Simulation summary

Cu2TiGa (space group #225)
functional: PBEsol, quasi-harmonic to first order
average linear thermal expansion coefficient at 300 K (PBEsol): 13.3 ppm/°C
average αL (PBEsol, 300–1000 K): 13.9 ppm/°C
GGA-PBEsol mean Grüneisen coefficient at 300 K: 1.97

MgCu2Si2 (space group #139)
functional: r2SCAN
mass per unit volume: 4.64 g/cc
cohesive energy: 3.85 eV/atom
total density of states (TDOS) at EF: 0.32 per eV per atom

manganese distannide (MnSn2) (space group #140)
functional: PBE
mean atomic volume: 20.1 Å3/atom
experiment: volume 19.94 Å³/atom (157 K, diffraction)

CuBeS2 (space group #115)
functional: r2SCAN+rVV10
energy above the convex hull of competing phases: 33 meV atom⁻¹
total density of states (TDOS) at EF: 0.39 per eV per atom

Tl2MnCl6 (space group #82), transition: Néel
functional: r2SCAN+U fit to orders, mean field
mean-field Néel temperature T_N from energy mapping: 60 K

CeSn4As5 (space group #166)
functional: r2SCAN
mean atomic volume: 25.0 Å3/atom

RbTlO (space group C2/m)
functional: HSE06
calculated band gap: 1.95 eV

NiRuCl6 (space group P312)
functional: HSE06
Heyd–Scuseria–Ernzerhof (HSE06) energy gap Eg: 1.42 eV